We ran r²SCAN-L on Cs₂MgSnTe₄ (I-42m, No. 121) and found that its heat of formation is -0.91 eV/atom.
When Ca₂AuP (R3m, No. 160) is calculated with PET-OMat-S (machine-learned potential) (remark: without LO-TO splitting), the highest phonon wavenumber at q = 0 (without LO–TO splitting) is 248 cm-1.
Experimentally, unstrained SrZn2Sb2 (P-3m1) has a = 4.5, c = 7.716 Å (polycrystal, powder X-ray diffraction). When SrZn2Sb2 (P-3m1) (-1.2% uniaxial strain along [1-100]) is calculated with DFT (r2SCAN), the lattice constant a is 4.474 angstrom, the c is 7.755 angstrom, the density ρ is 5.664 g/cc, the average distance from each atom to its closest neighbor is 2.816 angstrom, the shortest Zn–neighbor distance in the first coordination shell is 2.689 angstrom and the maximum distance from Zn to its first-shell neighbors is 2.800 angstrom.
When AuCuAs₂O₂Se₂ (P-4m2, No. 115) is calculated with TM, the mean density of states in a window of roughly ±0.2 eV centred on EF is 0.133 states/eV per atom.
We ran r²SCAN+SOC on La₄Al₃In (C2/m, No. 12) and found that its V/N is 27.4 Å^3/atom.
In experiments on Na2TeO4 (phase not stated), the formation enthalpy is -1270.7 kJ/mol (298 K). When sodium tellurate(VI) (Na₂TeO₄) (Cmcm, No. 63) is calculated with MACE-MPA-0 (machine-learned potential), the heat of formation is -1.50 eV/atom.
When Cu12InSn2 (I4/m) is calculated with DFT (PBEsol), the V/N is 13.3 Å^3/atom.
When V₃MoC₄ (P4/mmm, No. 123) (with the lattice vectors of V₃CrC₄) is calculated with MACE-MPA-0 (machine-learned potential), the VRH shear modulus G is 224.0 GPa, the polycrystalline Young's modulus (Hill) is 575.4 GPa, the c11 is 746.1 GPa, the c12 is 382.4 GPa, the c13 is 214.6 GPa and the c33 is 892.7 GPa.
When KCr₂F₇ (Cmmm, No. 65) is calculated with DFT (PBEsol) (remark: not the ground state), the mean density of states in a window of roughly ±0.2 eV centred on EF is 0.228 states/eV per atom, the spin polarization P close to the Fermi level is 100 % and the highest spin moment of any atom is 2.538 μB.
When CoTi₂Si₂ (C2/m, No. 12) is calculated with PET-OMat-S (machine-learned potential), the minimum optical phonon frequency ω_min at the Γ point (imaginary modes negative) is 142.0 cm-1.
When Al₇AsSb₆ (I-4m2, No. 119) is calculated with MACE-MPA-0 (machine-learned potential), the c44 is 33.62 GPa, the Hill-averaged Poisson ratio is 0.300, the Vickers hardness (empirical model) is 3.862 GPa, the isotropic aggregate VP is 4.683 km/s, the shear sound speed (polycrystalline) is 2.503 km/s and the elastic Debye temperature θD is 271.3 K.
When SnGe₂SiO₈ (Cmmm, No. 65) (uniaxial strain ε = +0.8% along [010]) is calculated with DFT (r2SCAN), the V/N is 9.7 Å^3/atom.
We ran rev-vdW-DF2 on Si₆C₅Sn (P3m1, No. 156) (P = 0.5 GPa) and found that its calculated band-gap energy is 0.00 eV.
When Na₃CaYS₄ (P-43m, No. 215) is calculated with DFT (PBEsol) (remark: without LO-TO splitting), the highest phonon wavenumber at q = 0 (without LO–TO splitting) is 312 cm-1.
Experiment gives CF4 (C2/c) at ambient pressure a volume of 13.32 Å³/atom (diffraction). When CF4 (Cmc21) (at 2 GPa) is calculated with HSE06+D3, the V/N is 11.5 Å^3/atom.
We ran DFT-LDA on SrLa₂SnO₆ (R3, No. 146) (remark: doubtful: it includes the strain energy of another functional's geometry) and found that its heat of formation is -3.09 eV/atom.
When Ti₂As (Pnma, No. 62) (with the lattice vectors of Ti₂P) is calculated with r²SCAN+rVV10, the mean density of states in a window of roughly ±0.4 eV centred on EF is 0.708 states/eV per atom.
When Ru₃Co₂Rh₃ (Pmm2, No. 25) is calculated with BEEF-vdW, the net spin moment is 0.43 μ_B/atom.
When La₃Y₃Pd₈ (R3, No. 146) is calculated with DFT (PBEsol), the V/N is 21.2 Å^3/atom.
We ran DFT (PBEsol) on Gd₃Te₂F₄ (I4/mmm, No. 139) and found that its density ρ is 7.816 g/cc, its average distance from each atom to its closest neighbor is 2.604 angstrom, its lattice constant a is 4.057 angstrom, its c is 20.73 angstrom and its mean Te-site bond distance (CN = 9) is 3.264 angstrom.
We ran DFT (r2SCAN) on Cd₅Se₄Te (I4/mmm, No. 139) (with the lattice vectors of Sn₅Se₄Te) and found that its power reflection coefficient at 589 nm is 34.64 %, its refractive index at 589 nm is 3.585, its imaginary part of the refractive index at 589 nm is 0.958, its refractive index at 193 nm is 1.326 and its imaginary part of the refractive index at 193 nm is 1.438.
When C₂₈H₂₆N₄S₄ (P-1, No. 2) (P = 3 GPa) is calculated with rVV10 (remark: doubtful: the cell isn't fully relaxed; without LO-TO splitting), the highest phonon wavenumber at q = 0 (without LO–TO splitting) is 3052 cm-1.
When ScGe3BiTe6 (R3m) (at 6 GPa) is calculated with r²SCAN+rVV10, the lattice constant a is 4.041 angstrom, the c is 60.93 angstrom, the density ρ is 7.154 g/cc, the average distance from each atom to its closest neighbor is 2.816 angstrom, the shortest Ge–neighbor distance in the first coordination shell is 2.725 angstrom and the maximum distance from Ge to its first-shell neighbors is 2.760 angstrom.
When Hg₃Cu₇ (C2/m, No. 12) (uniaxial strain ε = -1.5% along [001]) is calculated with DFT (r2SCAN), the maximum distance from Hg to its first-shell neighbors is 2.960 angstrom and the average strain perpendicular to the loading direction is 0.526 %.